Calculated properties

Calculations on Nb2Se3 (P-62c) with r²SCAN+rVV10 yield a volume of 20.7 Å³ per atom. In experiments on Nb2Se3 (P21/m), the volume is 20.02 Å³/atom (diffraction).
With r2SCAN meta-GGA, we obtain for an interstitial H atom in orthorhombic calcium hafnate a binding energy of one added H atom of -2.93 eV, a volume that one added H atom takes up of 2.9 Å³ and a change of the cell's net moment with one H atom added of 1 μB.
With r2SCAN meta-GGA, we obtain for LaW2O7 (I4/mmm) a bulk modulus of 68 GPa.
With r²SCAN+rVV10, we obtain for a neutral Ag vacancy in Cs2Rb11Ag2P5 (P63/mmc) a change of the net moment by a vacancy of 1 μB.
Calculations on the Cu2GaBTe4(110) surface (I-42m) with r²SCAN+rVV10 yield a surface energy of 0.54 J/m².
Calculations on an interstitial H atom in CuInI4 (I-4) with r²SCAN, against HSE06's band edges yield a defect's donor level, below the conduction-band bottom of 1.27 eV, a defect's acceptor level, above the valence-band top of 1.27 eV, a defect's deepest level, from the nearer band edge of 1.27 eV and a formation energy of interstitial H⁺ at the valence-band top of 0.85 eV.
Calculations on NiPtO3 (P21/c) with r²SCAN+U yield a density of 9.88 g/cm³ and an energy above competing phases of 33 meV/atom.
With r2SCAN meta-GGA, we obtain for alabandite (manganese sulfide) a shear modulus of 48 GPa and a Young's modulus of 120 GPa.
Calculations on Ba8Sr7Eu(O2)16 (P1) with r2SCAN meta-GGA (remark: the magnetic order is undecided) yield a net moment of 0.15 μB per atom.
With r²SCAN+rVV10, we obtain for InW3Te3 (P63/m) a bulk modulus of 44 GPa.
Calculations on HgSn11Se22 (P-1) with r²SCAN+rVV10 yield a shear modulus of 14 GPa and a Young's modulus of 35 GPa.
Calculations on the Cd3TeSe2(110) surface (I-4m2) with r²SCAN+rVV10 yield a surface energy of 0.50 J/m².
With r²SCANh, we obtain for Ag32OsO2(N2SO2)7N2 (P1) (remark: the magnetic order is undecided) a net moment of 0.03 μB per atom.
Calculations on WMo2Ni3Pd3 (Pmmn) with r2SCAN meta-GGA yield a volume of 13.5 Å³ per atom.
With r2SCAN meta-GGA, we obtain for Cs4KVWO4F8 (Pmm2) a net moment of 0.00 μB per atom.
With r²SCAN+rVV10, we obtain for garnet-type Sr3Cr2Ge3O12 an energy of formation of -2.56 eV per atom.